Within r2SCAN+SOC, orthorhombic AuCu3In2 in Amm2 is found to have an atomic volume of 15.8 Å^3/atom.
Within BEEF-vdW, tetragonal ordered Ta0.2Nb0.8 in I4/m is found to have an atomic volume of 18.2 Å^3/atom.
Within rev-vdW-DF2, orthorhombic TaVGa2 in Amm2 ((001) biaxial strain, ε = +1.6%) is found to have an atomic volume of 15.7 Å^3/atom.
Within HSE06, tetragonal SrCoSi6 in P4/mmm is found to have an atomic volume of 16.1 Å^3/atom.
Within r²SCAN, hexagonal SrAgSb in P-6m2 is found to have an atomic volume of 29.3 Å^3/atom. Experiment gives SrAgSb (P63/mmc) a volume of 27.93 Å³/atom (diffraction).
Within PET-MAD-S 1.6 (machine-learned potential), KTlH2F4 in I422 is found to have an atomic volume of 14.4 Å^3/atom.
Within SevenNet-l3i5 (machine-learned potential), Y2O2Te in I4/mmm (+0.8% uniaxial strain along [100]) is found to have an atomic volume of 19.7 Å^3/atom.
La4Au3Zn in P4/mmm (at 8 GPa) was studied in WC, where its atomic volume equals 22.9 Å^3/atom.
Within r2SCAN+SOC, tetragonal Zr4PdAu in P4/mmm is found to have an atomic volume of 20.6 Å^3/atom.
monoclinic Sr6SeSTe4 in C2/m was studied in PBEsol, where its atomic volume equals 33.2 Å^3/atom.
Within r2SCAN+rVV10, tetragonal ZnCdGeSiAs4 in I-4 is found to have an atomic volume of 23.0 Å^3/atom.
Within LDA, tetragonal ZrV2 in I4/mmm is found to have an atomic volume of 15.6 Å^3/atom. When ZrV2 (Fd-3m) is measured, the volume is 17.15 Å³/atom (diffraction).
orthorhombic Zr2CN in Pmmn was studied in LDA, where its atomic volume equals 12.1 Å^3/atom.
Within LAK, tetragonal TiRuAu2 in P4/mmm is found to have an atomic volume of 16.4 Å^3/atom.
tetragonal RuRhPt4Al6 in I4/mmm was studied in HSE12, where its atomic volume equals 13.9 Å^3/atom.
trigonal In2GaAs2Sb in P3m1 (under uniaxial strain of -1.6% in the [0001] direction) was studied in r2SCAN+SOC, where its atomic volume equals 28.5 Å^3/atom.